r²SCAN+SOC gives a rhombohedral AlZn2PtY4(11-20) slab (space group R-3m) (7.5 Å thick film) a work function of 3.63 eV.
DFT-PBEsol predicts that rhombohedral Al3Co4Si (space group R3) has a density of states within about 0.4 eV of the Fermi energy of 0.857 states/eV per atom and an energy of mixing ΔE_mix (reference states: CoSi and CoAl, both in space group P213) of -18.09 meV per atom.
DFT-PBEsol predicts that a rhombohedral CuCo(11-20) slab (space group R-3m) (6.2 Å thick film) has a work function of 4.54 eV.
DFT-HSE06 gives CaPt2GaSi (space group Cmme) a density of states within about 0.4 eV of the Fermi energy of 0.443 states/eV per atom.
DFT-HSE06 gives a P-for-O substitution (PO) (site 1 of 3) in a sheet of SnI2O6F2 (site fraction 1/18) (remark: doubtful) an E_vac − E_VBM of 7.24 eV.
PET-OMat-S (machine-learned potential) predicts that triclinic Ti5HfTe18 (space group P1) (remark: doubtful: it includes the strain energy of another functional's geometry) has an energy of mixing ΔE_mix (reference states: HfTe3 and TiTe3, both in space group P21/m) of 2.157 meV per atom.
r²SCAN+rVV10 predicts that a neutral Rh vacancy (Vac_{Rh}) in cubic RhVSb (space group F-43m) (24-atom simulation cell, with respect to the elemental phases) has a defect formation enthalpy ΔHf of 1.05 eV.
PBEsol+D3 gives a tetragonal ordered In0.4Ga0.6Sb(100) slab (space group I-4m2) (8.9 Å thick film) an E_vac − E_VBM of 4.43 eV.
DFT-PBEsol predicts that a rhombohedral Ni6W7(10-11) slab (space group R-3m) (12.2 Å thick film) has a work function of 4.67 eV.
BEEF-vdW predicts that a trigonal MnSrTeO6(11-20) slab (space group P312) (7.6 Å thick film) has an E_vac − E_VBM of 5.98 eV.
SevenNet-0 (machine-learned potential) gives an Y-for-Ba substitution (YBa) in orthorhombic Ga3Pt4Ba2Sb (space group C222) (site fraction 1/6) a ΔE_sub of -0.34 eV.
TM gives cubic Cu2Ti3O (space group P4132) a density of states within about 0.4 eV of the Fermi energy of 0.942 states/eV per atom.
DFT-HSE06 predicts that the (110) surface of MnFe2CoNi2 (space group P4mm) (3.5 Å film) has a net magnetic moment μ of 2.38 μ_B/atom.
HSE12 predicts that In substituting for Ir (4-fold site) in La2Ir3AgSb4 (space group P-4m2) (1 in 12) has a density of states within about 0.4 eV of the Fermi energy of 0.286 states/eV per atom.
DFT-PBEsol predicts that a monoclinic Zn2Mg(001) slab (space group C2/c) (9.6 Å thick film) has a density of states within about 0.2 eV of the Fermi energy of 0.279 states/eV per atom.
rVV10 predicts that Al substituting for Ni in NiCl2 (space group P63mc) (1 in 18) has a net spin magnetisation per cell of 33 Bohr magnetons and a largest local magnetic moment (spin contribution) of 1.484 Bohr magnetons.
PBEsol+DMFT predicts that TiSi (space group C2/c) has a maximum dynamically screened moment of a d shell in the paramagnetic state of 0.082 Bohr magnetons, a highest instantaneous on-site magnetic moment of the d electrons of 1.642 Bohr magnetons and a ratio of the quasiparticle effective mass to the band mass of 1.145.
r²SCAN+D3(BJ) gives trigonal PtSrPoO6 (space group P312) (remark: doubtful) an orientationally averaged effective hole mass (harmonic average) of 1.766 m0.
DFT-r2SCAN gives a C-for-N substitution (CN) (site 3 of 6) in orthorhombic AlIn3Sc4N8 (space group Pmm2) (site fraction 1/16) a ΔE_sub of 3.89 eV.
r²SCAN+rVV10 gives an orthorhombic LiO(110) slab (space group Pnma) (7.9 Å thick film) a calculated energy band gap of 2.59 eV. In the lab, bulk LiO (P63/mmc) shows an optical gap of 3.0 eV (powder, 295 K, UV/Vis diffuse reflectance).
DFT-PBEsol predicts that a Hf-for-Y substitution (HfY) in perovskite ScYO3 (site fraction 1/8) (remark: doubtful: the cell isn't fully relaxed) has a net spin magnetisation per cell of 0.919 Bohr magnetons and a largest local magnetic moment (spin contribution) of 0.104 Bohr magnetons.
DFT-PBEsol gives Y3ScGeBiTe2 (space group Pm) an incompressibility of 65 GPa.
DFT-HSE06 gives an As-for-Te substitution (AsTe) (site 1 of 2) in trigonal Zn3CdS2Te2 (space group P3m1) (site fraction 1/8) a calculated max. energy gap near EF of 1.062 eV and a calculated occupied-unoccupied gap of 0.000 eV.
r²SCAN+SOC gives a neutral Zr vacancy (VZr) in orthorhombic Nb2ZrC3 (space group Immm) (30-atom simulation cell, with respect to the elemental phases) (remark: doubtful: it includes the strain energy of another functional's geometry) a defect formation enthalpy ΔHf of 5.96 eV.